Crystal; Symmetry; System; Method; Remark; Highest-frequency Γ mode without LO–TO splitting [cm⁻¹]; measured
BaLa2Se3; P-3m1; -; HSE06; without LO-TO splitting; 187; -
CaZnAgIn; F-43m; -; HSE06; without LO-TO splitting; 202; -
As5AlN3P3; P3m1; -; r2SCAN; without LO-TO splitting; 660; -
Hf5Pt3; P-4m2; +1% uniaxial strain along [001]; r2SCAN; without LO-TO splitting; 232; -
HfGa5; Cmmm; on the lattice of HfAl5; PET-MAD-S 1.6 (machine-learned potential); without LO-TO splitting; 195; -
fluorite CdF2; -; -1.5% uniaxial strain along [111]; PBEsol; without LO-TO splitting; 304; unstrained CdF2 (Fm-3m): highest zone-centre phonon = 315 cm⁻¹ (300 K, Raman scattering)
Ge2C; I-4m2; -; PBEsol; without LO-TO splitting; 633; -
Cu4Sn; I4/m; -0.8% biaxial strain in the (001) plane; r2SCAN; without LO-TO splitting; 204; -
ordered Sn0.1Ge0.1Si0.8; R3m; -; PET-MAD-S 1.6 (machine-learned potential); without LO-TO splitting; 500; -
SrCaOTe; P63mc; -; r2SCAN; without LO-TO splitting; 556; -
LaRu2GeP; I4mm; -1% biaxial strain in the (001) plane; r2SCAN; without LO-TO splitting; 370; -
ZnLaPt2Al2; P-3m1; on the lattice of MgLaPt2Al2; PBEsol; without LO-TO splitting; 286; -
MgCuGa; P-62m; -; HSE06; without LO-TO splitting; 227; -
K2YO6I; Fm-3m; +2% biaxial strain in the (001) plane; r2SCAN; without LO-TO splitting; 770; -
stannite Cu2HgGeS4; I-42m; -0.75% uniaxial strain along [110]; r2SCAN; without LO-TO splitting; 375; -
PbTe; P63/mmc; -; PBEsol; without LO-TO splitting; 108; PbTe (rocksalt, Fm-3m): highest zone-centre phonon = 25.81 cm⁻¹ (single crystal, 100 K, inelastic neutron scattering)